Calculated properties

Calculations on wurtzite cadmium telluride with GGA-PBEsol yield an average volume per atom of 34.2 Å³ per atom. Experiment gives CdTe (F-43m) a volume of 34.01 Å³/atom (diffraction). Calculations on SnZn2SeTe2 (P-3m1) with HSE06 yield a calculated electronic band gap of 0.00 eV. Calculations on AlB2N3 (C2/m) (at 0.5 GPa) with r2SCAN+rVV10 yield an a-axis lattice constant of 13.57 angstrom, a lattice parameter b of 2.659 angstrom, a lattice parameter c of 8.058 angstrom, a ρ_calc of 2.472 g/cm3, a mean NN distance of 1.486 angstrom and a minimum distance from B to its nearest neighbors of 1.409 angstrom. With LDA (VWN), we obtain for L10 MnPd (P4/mmm) a net spin moment of 0.00 μ_B/atom. With GGA-PBE, we obtain for wurtzite SiGe a G_Hill of 55.94 GPa, an E_Hill of 133.9 GPa, a Voigt-Reuss-Hill Poisson ratio ν_VRH of 0.197, an estimated Vickers hardness (empirical correlation) of 8.447 GPa and a longitudinal sound speed in the polycrystalline material of 6.257 km/s. Calculations on Co3NiFe4 (Im-3m) with r²SCAN yield a DOS near EF (about ±0.2 eV) of 0.788 states/eV per atom, a near-EF spin polarization of -65.44 % and a largest local magnetic moment (spin contribution) of 3.098 μB. With rigid-ion Morse (force field), we obtain for TiSi2O6 (C222) (+0.75% isotropic strain within the (001) plane) an average volume per atom of 15.6 Å³ per atom. With GGA-PBEsol, we obtain for Mn3Ge (Pm-3m) a DOS near EF (about ±0.2 eV) of 1.109 states/eV per atom, a mean Fermi speed of 1.847 10⁵ m/s, a near-EF spin polarization of 64.19 % and a largest local magnetic moment (spin contribution) of 1.639 μB. Experiment gives it an ordered moment of 0.87 μB (powder, for Mn, saturation magnetisation per Mn). Calculations on HgZn5Se6 (Pm) with HSE06@PBE yield a calculated electronic band gap of 1.60 eV. Calculations on o-hafnium oxide (Pca2_1) (+3% isotropic strain within the (001) plane) with HSE06@PBE yield a calculated electronic band gap of 6.30 eV. In the lab, unstrained HfO2 (phase not stated) shows a band gap of 5.6 eV. With LAK, we obtain for Na3PS2Se2 (P21) an average electron effective mass of 0.57 m₀. Calculations on hexacelsian (barium aluminosilicate) (P-3) with GGA-PBEsol yield a ΔHf of -3.07 eV atom⁻¹. Experiment gives BaAl2Si2O8 (phase not stated) a formation enthalpy of -4222.1 kJ/mol, or -3.3661 eV/atom (298 K). With r²SCAN, we obtain for cubic perovskite LaScO3 (Pm-3m) (remark: doubtful: it includes the strain energy of another functional's geometry) a ΔHf of -3.68 eV atom⁻¹. With rev-vdW-DF2, we obtain for GeBi3SbTe7 (P3m1) (at 4 GPa) an average volume per atom of 30.2 Å³ per atom. With GGA-PBE, we obtain for a two-dimensional (2D) nanosheet of As2Se3 (arsenic triselenide) (cell parameters taken from Sb2Se3) a mean NN distance of 2.516 angstrom, an out-of-plane distance between the outermost atoms of 5.083 angstrom and an avg. 1NN shell distance (As site) of 2.729 angstrom. With LDA+SOC, we obtain for fcc titanium a DOS near EF (about ±0.2 eV) of 1.743 states/eV per atom and a mean Fermi speed of 3.424 10⁵ m/s. Calculations on Sn5Ge3 (Cm) (Cm configuration, 62% heteroatomic pairs) with r²SCAN yield an average volume per atom of 30.4 Å³ per atom. Calculations on C15 CaPd2 (Fd-3m) with GGA-PBEsol (remark: without LO-TO splitting) yield a highest Γ-point phonon frequency of 258 cm⁻¹. Calculations on TaVO5 (Pnma) (-3.6% biaxial strain in the (001) plane) with r²SCAN yield an a-axis lattice constant of 11.49 angstrom, a lattice parameter b of 5.359 angstrom, a lattice parameter c of 7.284 angstrom, a ρ_calc of 4.620 g/cm3, a mean NN distance of 1.751 angstrom and a minimum distance from V to its nearest neighbors of 1.686 angstrom. When TaVO5 (Pnma) is measured, a = 11.86, b = 5.516, c = 6.928 Å (diffraction, on the paper's own axes). Calculations on TaVWN3 (Amm2) (at 6 GPa) with LAK yield a DOS near EF (about ±0.2 eV) of 0.411 states/eV per atom. Calculations on TaMg (Pm-3m) with MACE-MPA-0 (machine-learned potential) (remark: without LO-TO splitting) yield a highest Γ-point phonon frequency of 287 cm⁻¹. With AM05, we obtain for HfZrO4 (HZO) (P-4m2) an average volume per atom of 11.1 Å³ per atom. Calculations on Ti3Hg (Pm-3m) with revPBE (remark: doubtful) yield a mean Fermi speed of 2.165 10⁵ m/s. Calculations on HfTi3O8 (C2/m) (+2% biaxial strain in (100), no Poisson relaxation) with PET-MAD-S 1.6 (machine-learned potential) yield an elastic strain energy of 14.05 meV atom⁻¹ and an average in-plane stress (σxx + σyy)/2 (tensile > 0) of 9.954 GPa. With rSCAN, we obtain for In2GaSb2As (P3m1) a calculated electronic band gap of 0.00 eV. With PET-OMAD-S (machine-learned potential), we obtain for ZnAl (R-3m) (+1% isotropic strain within the (0001) plane) (remark: without LO-TO splitting) a highest Γ-point phonon frequency of 295 cm⁻¹. Calculations on CsCd4As3 (R-3m) with r²SCAN yield a ρ_calc of 5.913 g/cm3, a mean NN distance of 2.813 angstrom, an a-axis lattice constant of 4.516 angstrom, a lattice parameter c of 38.50 angstrom and a Cs-site bond length averaged over the 12 nearest neighbours of 3.912 angstrom. Calculations on NdOBr (neodymium oxybromide) (P4/nmm) with LAK (remark: not the ground state) yield a net spin moment of 1.00 μ_B/atom. Calculations on BaSrTi2O6 (BST50) (I4mm) with GGA-PBE (remark: doubtful) yield a directional harmonic mean hole mass ⟨1/mh*⟩⁻¹ of 1.261 m₀. With r2SCAN+SOC, we obtain for B3 aluminum antimonide (+2% isotropic strain within the (111) plane) a calculated electronic band gap of 1.03 eV. In the lab, unstrained AlSb (sphalerite, F-43m) shows a band gap of 1.6 eV (298 K). With B3PW91, we obtain for rock salt silver chloride a calculated electronic band gap of 2.24 eV. Experiment gives it a band gap of 3.25 eV (NaCl structure, indirect, at low temperature). With GGA-PBE, we obtain for Ta2SiC (P4/mmm) an average volume per atom of 14.2 Å³ per atom.